tetragonal Au$_4$WO$_5$ in I4; r2SCAN+U; theoretical smallest direct gap: 1.27 eV
tetragonal MgAl$_2$SiAs$_4$ in I$\bar{4}$; HSE06; theoretical smallest direct gap: 1.85 eV; theoretical SOC-corrected band gap: 1.73 eV
hexagonal Sr$_2$Pb$_3$Si$_3$O$_{11}$ in P$\bar{6}$; HSE06; theoretical smallest direct gap: 4.18 eV; theoretical SOC-corrected band gap: 4.06 eV
cubic ScSb in F$\bar{4}$3m; HSE06+D3; theoretical smallest direct gap: 2.09 eV; theoretical SOC-corrected band gap: 1.92 eV; crystal density: 4.07 g/cm³; E$_{compound}$ − E$_{competing}$ phases: 694 meV atom⁻¹
MgIn3SnP5 in P21; HSE06; theoretical smallest direct gap: 1.76 eV
Na3MgFe2(PO4)3 in C2/c; r2SCAN+U; theoretical smallest direct gap: 3.30 eV
monoclinic TbNbO$_4$ in P2/c; HSE06 (remark: 4f levels left out); theoretical smallest direct gap: 5.33 eV
monoclinic KBi(CO$_3$)$_2$ in P2$_1$; HSE06; theoretical smallest direct gap: 5.70 eV
KBaCeSbO6 in F-43m; HSE06; theoretical smallest direct gap: 3.85 eV
rhombohedral CrC$_2$O$_4$F$_6$ in R$\bar{3}$m; HSE06; theoretical smallest direct gap: 2.14 eV
CsZn2AlTe4 in P2/c; HSEsol; theoretical smallest direct gap: 2.98 eV; crystal density: 4.38 g/cm³
Cs2Ge4O9 in P212121; r2SCAN0; theoretical smallest direct gap: 6.03 eV; crystal density: 4.68 g/cm³; E$_{compound}$ − E$_{competing}$ phases: 24 meV atom⁻¹
MgBe3Te4 in I-42m; r2SCAN; theoretical smallest direct gap: 2.44 eV
chalcopyrite-type BeSiP$_2$; HSE06; theoretical smallest direct gap: 1.85 eV
cubic KNaTlBi in F$\bar{4}$3m; HSE06; theoretical smallest direct gap: 0.86 eV
IrPTe in Pca21; HSE06; theoretical smallest direct gap: 2.08 eV
trigonal CsCu$_3$S$_2$ in P$\bar{3}$m1; HSE06; theoretical smallest direct gap: 2.88 eV
rhombohedral MgSi$_4$C$_4$ in R$\bar{3}$m; HSE06; theoretical smallest direct gap: 4.22 eV; crystal density: 3.16 g/cm³
orthorhombic Sr$_3$SnS in Pnma; HSE06; theoretical smallest direct gap: 1.15 eV
SrZn2Sb2 in I4/mmm; HSE06; theoretical smallest direct gap: 0.34 eV; vs expt.: SrZn2Sb2 (P-3m1): band gap 0.27 eV (polycrystal, thermal gap from the Seebeck maximum)
rhombohedral C$_2$F$_6$ in R$\bar{3}$; HSE06; theoretical smallest direct gap: 11.87 eV
MgBeMn2Ga4Mo3O16 in P3m1; HSE06; theoretical smallest direct gap: 2.29 eV; theoretical SOC-corrected band gap: 2.23 eV; crystal density: 5.58 g/cm³; E$_{compound}$ − E$_{competing}$ phases: 32 meV atom⁻¹
B2F4 in P21/c; HSE06+D3; theoretical smallest direct gap: 6.81 eV; crystal density: 1.94 g/cm³; E$_{compound}$ − E$_{competing}$ phases: 151 meV atom⁻¹; vs expt.: density 1.92 g/cm³ (monoclinic, calculated from crystal structure)
orthorhombic CsRb$_2$Ta$_3$O$_6$(BO$_3$)$_2$ in Amm2; HSE06; theoretical smallest direct gap: 4.33 eV; theoretical SOC-corrected band gap: 4.08 eV
orthorhombic Ac$_2$Ti$_2$O$_7$ in Pnma; HSE06; theoretical smallest direct gap: 4.33 eV
monoclinic PbGeTe$_2$ in Pm; HSE06; theoretical smallest direct gap: 1.23 eV
wolframite-type WMnO4; HSE06; theoretical smallest direct gap: 3.63 eV; crystal density: 7.23 g/cm³; E$_{compound}$ − E$_{competing}$ phases: -82 meV atom⁻¹; vs expt.: density 7.12 g/cm³ (huebnerite, natural mineral)
rhombohedral Ga$_2$As$_2$H$_2$ICl in R3m; HSE06+D3; theoretical smallest direct gap: 1.41 eV; crystal density: 4.22 g/cm³
monoclinic Sr$_6$La$_2$Al$_4$O$_{15}$ in C2; HSE06; theoretical smallest direct gap: 5.47 eV; crystal density: 4.63 g/cm³
orthorhombic GeNbCl$_8$ in Cmmm; HSE06; theoretical smallest direct gap: 2.17 eV
Ba2Te7O16 in P1; HSE06; theoretical smallest direct gap: 3.38 eV; crystal density: 4.85 g/cm³
hexagonal InGa$_3$N$_4$ in P6$_3$mc; HSE06; theoretical smallest direct gap: 2.35 eV; crystal density: 6.41 g/cm³; E$_{compound}$ − E$_{competing}$ phases: 47 meV atom⁻¹; vs expt.: InGa3N4 (alloy, P63mc): band gap 2.55 eV (film, 105 nm, 295 K, optical transmission)